Computed values

orthorhombic silicon diselenide (Ibam), (310) face by r2SCAN+rVV10 => γ_surf 0.13 J/m^2
Zn5Se4S (R3m) by HSE06+D3 => calculated minimum direct band gap 2.55 eV, calculated density 5.19 g cm⁻³, energy relative to competing phases 8 meV per atom; vs measured: ZnS0.2Se0.8 (P63mc): band gap 2.84 eV (nanostructure, UV-vis absorption edge)
VB2O4 (Pbcn) by r2SCAN+U => calculated electronic band gap 2.59 eV
Rb2Ba2O3 (R-3m) by HSE06 => calculated electronic band gap 1.69 eV
Cu17In2 (R-3m) by r²SCAN => net magnetization 0.00 μB per atom
K2CoPt2S4 (Fmmm) by HSE06 => volume 23.8 Å^3/atom
zinc-blende CdTe (F-43m) by the RPA on the volume (on r2SCAN's orbitals) => RPA atomic volume 34.39 Å^3/atom; vs measured: volume 34.01 Å³/atom (diffraction)
SnVO(PO4) (P-1) by r2SCAN+U => volume 12.7 Å^3/atom
monoclinic ferric arsenate by r²SCAN => calculated density 4.30 g cm⁻³, energy relative to competing phases -26 meV per atom, E_coh 4.61 eV/atom; vs measured: density 4.32 g/cm³ (monoclinic, single crystal, specific gravity)
aluminum tantalate (AlTaO4) (C2/m) by G0W0 with the Bethe-Salpeter equation (from r2SCAN) (remark: estimated for the indirect exciton, with the direct one at 5.71 eV) => calculated optical gap E_opt from G_0W_0 plus the Bethe-Salpeter equation 5.40 eV
YTaN2 (Pnma), (112) face by r²SCAN => vacuum work function 3.58 eV
strontium dialuminate (SrAl4O7) (C2/c) by r²SCAN => shear modulus G 53 GPa, Young's modulus of elasticity 137 GPa
DyTi2Ga4 (I4/mmm), (103) face by r²SCAN => γ_surf 1.54 J/m^2
Cd7ZnTe8 (F-43m), (100) face by r2SCAN+rVV10 => γ_surf 0.45 J/m^2
V5Pt (C2/m) by derived from ABINIT (r2SCAN) and from the RPA on formation and cohesion (on r2SCAN's orbitals) => RPA formation energy minus that of the density functional 0.012 eV/atom
HgSH (P2_1/c) by evGW0 from r2SCAN => minimum vertical QP gap in eigenvalue-only self-consistent GW with fixed W (evGW0) 3.27 eV
ZnInPSe (R3m) by r2SCAN+rVV10 => bulk modulus B 68 GPa
YTh2B6C3 (P6/mmm) by the RPA on the volume (on r2SCAN's orbitals) => RPA atomic volume 11.76 Å^3/atom
Sr3AlO4F (I4/mcm) by r²SCAN => shear modulus G 61 GPa, Young's modulus of elasticity 153 GPa
Ba4GdCu3O9 (Pm-3n) by r²SCAN => calculated density 6.50 g cm⁻³, energy relative to competing phases -5 meV per atom, E_coh 5.15 eV/atom, DOS at the Fermi level 0.10 per eV per atom
MgIn2C2 (P-3m1) by r²SCAN => shear modulus G 30 GPa, Young's modulus of elasticity 83 GPa
Mo3CoB3 (Cmcm) by the RPA on the bulk modulus (on r2SCAN's orbitals) => RPA bulk modulus 307 GPa
WSi2O6 (C2/c) by r2SCAN+U => formation energy per atom -2.66 eV/atom
Chevrel-phase PbMo6Se8 by r²SCAN => formation energy per atom -0.61 eV/atom